First-principles data

At the vdW-DF3-opt2 level, rock-salt LiF shows a bulk modulus K of 73 GPa. In experiments on it, the bulk modulus is 65 GPa.

According to vdW-DF2, fcc Sr has a bulk modulus K of 12 GPa. Measurements on Sr (Fm-3m) find a bulk modulus of 11.61 GPa (fcc, 298 K, annealed).

According to optB86b-vdW, hcp Tm in P63/mmc has a bulk modulus K of 48 GPa. As measured, Tm (P63/mmc) has a bulk modulus of 45 GPa (293 K, adiabatic).

According to vdW-DF2, orthorhombic OsB2 in Pmmn has a bulk modulus K of 267 GPa. Experiment gives it a bulk modulus of 365 GPa (X-ray diffraction under pressure).

According to BEEF-vdW, hexagonal La₂O₃ in P3̄m1 has a bulk modulus K of 110 GPa. In the lab, it shows a bulk modulus of 113 GPa (powder, high-pressure equation of state).

According to revPBE+D3, LiCrGe₂O₆ in P2₁/c has a bulk modulus K of 105 GPa.

According to PET-MAD, Reuss's bound at 300 K, on a structure that the potential relaxed and DFT didn't, orthorhombic perovskite CaZrO₃ has a bulk modulus K of 153 GPa. As measured, it has a bulk modulus of 154 GPa (high-pressure diffraction).

At the rev-vdW-DF2 level, InNbO4 in P2/c shows a bulk modulus K of 168 GPa. In experiments on it, the bulk modulus is 179 GPa (powder, synchrotron X-ray diffraction under pressure).

According to OFR2, Reuss's bound, as under hydrostatic pressure, CeNiC₂ in Amm2 has a bulk modulus K of 157 GPa.

According to rev-vdW-DF2, face-centered cubic Ir has a bulk modulus K of 364 GPa. Measurements on Ir (Fm-3m) find a bulk modulus of 360 GPa (fcc).

At the vdW-DF-cx level, EuF₂ in Fm3̄m shows a bulk modulus K of 72 GPa. Experiment gives it a bulk modulus of 64.4 GPa (fluorite, 300 K, adiabatic, ultrasonic pulse).

According to r²SCANh, PbHfO3 in Pbam has a bulk modulus K of 136 GPa. As measured, PbHfO3 (Pbam) has a bulk modulus of 142 GPa (orthorhombic perovskite).

At the optB86b-vdW level, wurtzite BeO in P6₃mc shows a bulk modulus K of 214 GPa. Measurements on it find a bulk modulus of 220.1 GPa (wurtzite).

According to DFT (PBEsol), NbSe₃ in P2₁/m has a bulk modulus K of 38 GPa.

According to PBE+U, MnP-type CrAs has a bulk modulus K of 84 GPa.

According to PET-OMat, Reuss's bound at 300 K, on a structure that the potential relaxed and DFT didn't, layered LiCoO₂ has a bulk modulus K of 126 GPa. When it is measured, the bulk modulus is 149 GPa.